Compound, Space group, Case, experiment, Functional, Result
In2Sb4Te9, -, two-dimensional crystal, -, HSEsol, IP 5.15 eV
CaVS3, P4mm, spins alternating (100) planes, -, PBE, magnetic moment 0.00 μB per atom
MgSeO4, Cmcm, -, -, PBE+U, "calculated direct gap Eg,dir 2.312 eV"
Ba2O6TeZn, "Fm-3m, No. 225", -, -, PET-OMat-S (machine-learned potential), atomic volume 14.1 A^3/atom
ordered FeTe0.5Se0.5, "R-3m, No. 166", -, -, PET-OMat-S (machine-learned potential), softest optical mode frequency at q = 0 (negative if unstable) 42.43 cm-1
ordered Mg0.25Zn0.75O, "P3m1, No. 156", "+2.4% biaxial strain in (0001), no Poisson relaxation", "Mg0.25Zn0.75O (alloy, P63mc): band gap 3.83 eV (film, optical absorption)", PBEsol, calculated energy band gap 0.99 eV
La2Ni12P7, P-3, -, -, PBE, largest on-site spin moment 0.000 μ_B
MoSeTe, -, "two-dimensional crystal, in-plane strain: +1.2%, biaxial", -, Stillinger-Weber (force field), E_strained − E_unstrained 3.553 meV per atom; avg. in-plane σ2D (tension > 0) 1.351 N/m